Calculated properties

## CdZn3O4 [I-42m], Ga substituting for Cd, 1 in 4
hybrid DFT (HSE06) results
computed widest gap near the Fermi level: 1.678 eV
computed gap between filled and empty levels: 0.000 eV
lab value: CdZn3O4 (alloy, P63mc): band gap 2.46 eV (film, near-band-edge luminescence)

## Ru3Pt2Ni [Cm]
DFT-PBEsol results
lattice constant a: 9.784 Å
lattice constant b: 2.705 Å
lattice constant c: 6.302 Å
density: 15.43 g/cm³
mean distance to the nearest neighbour: 2.616 Å
β of the conventional cell: 103.8 °

## Ba4SrCaO6 [C2/m]
DFT-PBEsol results
elastic Debye temperature: 340.6 K

## Ca4CoNiO6 (calcium cobalt nickel oxide) [C2/m, #12]
DFT (r2SCAN) results
net moment: 0.2 μB per atom

## D019 Ti3In [P63/mmc, #194], titanium-site zirconium, substituted fraction x = 1/18
BEEF-vdW results
density of states within about 0.4 eV of the Fermi level: 1.311 states/eV per atom

## titanium monotelluride (TiTe) [P4/nmm, #129]
HSE06+D3(BJ) results
density of states within about 0.4 eV of the Fermi level: 0.494 states/eV per atom

## CuPtF6 (copper platinum fluoride) [R-3, #148], (10-10)-oriented surface, 5.8 Å thick film
DFT-PBEsol results
surface energy: 0.6 J/m²

## sodium iodate (NaIO3) [Pnma, #62], (100)-oriented surface, 6.4 Å thick film
r²SCAN+rVV10 results
electron affinity: 3.2 eV